DFT results

- Sc-Cu compound ScCu₂ (I4/mmm, No. 139): PET-OMAD-S (machine-learned potential) formation enthalpy -0.25 eV per atom
- trigonal Se (P3₁21, No. 152), +3% equibiaxial strain in (0001): rVV10 V/N 27.9 Å³/atom [experiment: unstrained Se (P3221): volume 27.10 Å³/atom (diffraction)]
- tantalum niobium titanium carbide Ta₂Nb₃TiC₆ (Pm, No. 6), uniaxial strain ε = -3.6% along [010]: r2SCAN meta-GGA a 5.493 Å, unit-cell edge length b 3.038 Å, c 7.789 Å, calculated density 9.717 g/cm^3, average nearest-neighbour interatomic distance 2.191 Å, minimum distance from Ta to its nearest neighbors 2.189 Å
- Cl₄CuSb (C2/m, No. 12): PBEsol0 computed energy gap 2.76 eV
- ordered MgI₁.₂₅Br₀.₇₅, 2D form, isotropic in-plane strain of +3%: DFT (PBEsol) valence band maximum below the vacuum level 6.67 eV
- ScB3N4 (P-6m2): r2SCAN+rVV10 (remark: doubtful: it includes the strain energy of another functional's geometry) formation enthalpy 0.11 eV per atom
- β-GaN, -1.2% equibiaxial strain in (110): Tersoff (force field) E_strained − E_unstrained 4.048 meV/atom, avg. in-plane stress (+ = tension) -4.800 GPa
- ruthenium silicide RuSi (P2₁3, No. 198), cell parameters taken from FeSi: MACE-MPA-0 (machine-learned potential) (remark: without LO-TO splitting) maximum zone-center phonon frequency (no LO-TO splitting) 543 cm-1
- cobalt nickel silicide CoNi₃Si₄ (R3, No. 146): MS2 (remark: doubtful: it includes the strain energy of another functional's geometry) formation enthalpy -0.35 eV per atom
- scandium lead tantalum oxide ScPb₂TaO₆ (Amm2, No. 38), -2% equibiaxial strain in (001): DFT (PBE) longest Pb bond length in the first coordination shell 2.462 Å, out-of-plane strain ε_⊥ for the (001) orientation 1.617 %
- Co (Fm-3m): DFT (PBEsol) elastic stiffness c12 194.0 GPa, elastic stiffness c44 169.0 GPa, maximum local spin moment 1.732 μ_B, ν (Hill average) 0.286, polycrystalline longitudinal sound velocity 6.564 km/s, polycrystalline shear wave velocity 3.592 km/s [experiment: C12 160 GPa (298 K), C44 92 GPa (298 K), Poisson's ratio 0.337 (β (fcc), 298 K); Co (P63/mmc): longitudinal speed of sound 5.88 km/s (293 K), transverse speed of sound 3.049 km/s (298 K); Co (cubic close-packed (fcc), nanocrystalline, Fm-3m): ordered moment 1.8 μB (film, 21.6 nm, for Co, 300 K, SQUID magnetometry)]
- InGaScAlO6 (Cm), +1.5% uniaxial strain along [010]: PET-OMat-S (machine-learned potential) E_strained − E_unstrained 1.944 meV/atom, uniaxial stress (+ tensile, − compressive) 3.453 GPa
- Li2MgTl (Fm-3m): DFT (PBEsol) a 6.660 Å, calculated density 5.454 g/cm^3, average nearest-neighbour interatomic distance 2.884 Å [experiment: a = 6.796 Å (diffraction)]
- HfMoSe5 (I4mm): DFT (PBE) formation enthalpy -0.25 eV per atom
- WO3 (Cmcm), +1.6% biaxial strain in the (010) plane: DFT (PBE) V/N 14.6 Å³/atom [experiment: unstrained WO3 (P21/c): volume 13.22 Å³/atom (diffraction)]
- ordered Sb₂Se₁.₅Te₁.₅, 2D form, +2.25% uniaxial strain along the shortest lattice vector, other dimensions fixed: LAK CBM depth below vacuum 4.58 eV
- Ge₃O₈Zr (C222, No. 21), (100)-plane biaxial strain: -3%, cell clamped out of plane: rigid-ion Morse (force field) E_strained − E_unstrained 33.18 meV/atom, avg. in-plane stress (+ = tension) -16.84 GPa
- SSeV (P6̄m2, No. 187): r2SCAN meta-GGA (remark: doubtful: it includes the strain energy of another functional's geometry) formation enthalpy -0.91 eV per atom
- TiSiO4 (P2), +3.6% biaxial strain in the (001) plane, other dimensions held: rigid-ion Morse (force field) E_strained − E_unstrained 6.082 meV/atom, avg. in-plane stress (+ = tension) 2.542 GPa
- orthorhombic S₂Si: PBE+D3(BJ) V/N 23.7 Å³/atom [experiment: volume 24.65 Å³/atom (diffraction)]
- HfO₄Si (I4₁md, No. 109): r2SCAN0 computed direct band gap 6.253 eV
- Ag-In compound AgIn₃ (Immm, No. 71): r2SCAN+rVV10 (remark: doubtful: it includes the strain energy of another functional's geometry) formation enthalpy 0.03 eV per atom
- Pb4SeTe3 (R-3m): PW91 (remark: doubtful: it includes the strain energy of another functional's geometry) formation enthalpy -0.43 eV per atom
- ordered Mo₀.₅W₀.₅B₄ (C2/m, No. 12), uniaxial strain ε = -1.2% along [001]: DFT (PBEsol) V/N 8.4 Å³/atom
- barium lead titanium oxide BaPbTi₂O₆ (Fm3̄m, No. 225): DFT-LDA computed energy gap 1.80 eV
- CHfN₂Ti₂ (P3̄m1, No. 164): PET-OMat-S (machine-learned potential) bulk modulus B_0 247 GPa
- beryllium zinc sulfide BeZn₃S₄ (P3m1, No. 156): DFT (PBEsol) calculated density 3.846 g/cm^3, average nearest-neighbour interatomic distance 2.236 Å, a 3.693 Å, c 12.19 Å, average distance from the Be site to its 4 nearest neighbors 2.189 Å
- barium zirconium titanium oxide Ba₃ZrTi₂O₉ (Pmm2, No. 25), [001] axis strained by +2%, remaining dimensions unchanged: DFT (PBEsol) E_strained − E_unstrained 2.622 meV/atom, uniaxial stress (+ tensile, − compressive) 3.355 GPa
- SnGeO2Te2 (Cmmm): SevenNet-0 (machine-learned potential) min. optical phonon freq. at Γ (imag. as negative) -156.8 cm-1
- barium aluminum hafnium oxide BaAl₂HfO₆ (P4/mmm, No. 123): MACE-MPA-0 (machine-learned potential) elastic stiffness c44 94.04 GPa, ν (Hill average) 0.286, polycrystalline longitudinal sound velocity 6.481 km/s, polycrystalline shear wave velocity 3.549 km/s, elastic Debye temperature θ_D 532.2 K
- A-type Gd₂O₃: rigid-ion Morse (force field) total-energy difference E − E_Ia3̄ 116.3 meV/atom
- Y2Ni3PCl (R3m), -1% uniaxial strain along [0001]: MACE-MPA-0 (machine-learned potential) (remark: doubtful: it relaxed to a cell whose proportions differ from the given one's by over 8%) V/N 17.8 Å³/atom